Simulation summary

In the lab, ZnSnO3 (R3c) shows a band gap of 3.4 eV. According to TPSS, LiNbO3-type ZnSnO3 [R3c] has a calculated direct band gap of 1.302 eV.

At the GW (G0W0 from PBE) level, CsKSnCl6 [F-43m, cubic] shows a calculated direct band gap of 5.124 eV.

At the PBE level, ordered W0.75Mo0.25S1.75Se0.25 [P3m1, trigonal] (uniaxial strain ∥ [1-100]: -1.5%) shows a calculated direct band gap of 1.632 eV.

Measurements on In0.25Ga0.75As (alloy, F-43m) find a band gap of 1.18 eV (film, strained on GaAs, optical measurement). At the HSE06 level, luzonite-type In0.25Ga0.75As shows a calculated direct band gap of 0.757 eV.

At the PBE level, PbPtHfO4 [I4mm, tetragonal] (same cell size and shape as PbPdHfO4) shows a calculated direct band gap of 0.584 eV.

Experimentally, SiO2 (P42/mnm) has an optical gap of 8.75 eV (single crystal, 290 K, optical absorption threshold). According to GW (G0W0 from PBE), stishovite (silica) has a calculated direct band gap of 8.528 eV.

As measured, unstrained YN (Fm-3m) has a smallest direct gap of 1.45 eV (powder, optical absorption edge). According to r2SCAN, B1 yttrium nitride (biaxial ε∥ = -0.8%, (001) plane) has a calculated direct band gap of 0.945 eV.

According to r2SCANh, LiAlTe2 [R3m] has a calculated direct band gap of 1.357 eV.

At the PBEsol0 level, Sc4AlGaN6 [C2/m] (+2.4% biaxial strain in the (001) plane) shows a calculated direct band gap of 3.303 eV.

At the PBEsol0 level, rocksalt barium telluride [Fm-3m, cubic] (uniaxial strain ∥ [001]: -2.4%) shows a calculated direct band gap of 3.268 eV.

At the PBE0@PBE level, ordered CsCl0.5Br0.5 [R-3m, rhombohedral] shows a calculated direct band gap of 6.330 eV.

In the lab, SrTiO3 (Pm-3m) shows a smallest direct gap of 3.75 eV (cubic perovskite, Γ-Γ). According to HSE06, cubic SrTiO3 [Pm-3m] has a calculated direct band gap of 3.636 eV.

At the HSEsol level, ordered MgZr0.5Ti0.5S3 [R3, rhombohedral] (-3% [11-20] uniaxial strain, lateral dimensions fixed) shows a calculated direct band gap of 2.172 eV.

Experimentally, Sn3N4 (Fd-3m) has a band gap of 1.6 eV (γ, spinel, direct, approximate). According to TPSS, spinel tin nitride [Fd-3m, cubic] has a calculated direct band gap of 0.356 eV.

At the PW91 level, NaBiSe2 [R-3m, rhombohedral] shows a calculated direct band gap of 1.291 eV.

At the HSE06 level, ZrPCl [P3m1] (-2.4% biaxial strain in the (0001) plane) shows a calculated direct band gap of 2.395 eV.

At the HSE06@PBE level, ordered NaCl0.75Br0.25 [I4/mmm, tetragonal] (biaxial ε∥ = +0.75%, (100) plane) shows a calculated direct band gap of 5.868 eV.

According to HSE06@PBE, In7Te10 [R32, rhombohedral] (biaxial ε∥ = +1.2%, (11-20) plane) has a calculated direct band gap of 1.691 eV.

According to HSE06, MgScGaO4 [R3m, rhombohedral] (biaxial ε∥ = +3%, (0001) plane) has a calculated direct band gap of 4.854 eV.

At the PBE level, TiGeO4 [P-4m2] shows a calculated direct band gap of 2.030 eV.

Measurements on unstrained LiGaS2 (Pna21) find a band gap of 4.15 eV. According to GW (G0W0 from PBE), LiGaS2 (lithium thiogallate) [P-3m1, trigonal] (biaxial ε∥ = -3%, (0001) plane) has a calculated direct band gap of 3.075 eV.

In the lab, unstrained Si3N4 (P31c) shows an optical gap of 5.6 eV (powder, diffuse reflectance edge). According to PBE, alpha-silicon nitride (biaxial ε∥ = +1.2%, (0001) plane) has a calculated direct band gap of 4.484 eV.

At the HSE06 level, SnPbSeTe [Pm] shows a calculated direct band gap of 0.210 eV.

At the PBE+D3(BJ) level, TiSn2S3Se3 [P3m1, trigonal] (biaxial ε∥ = -0.75%, (0001) plane) (remark: doubtful: the gap is so narrow that the bands may be crossed or inverted) shows a calculated direct band gap of 0.294 eV.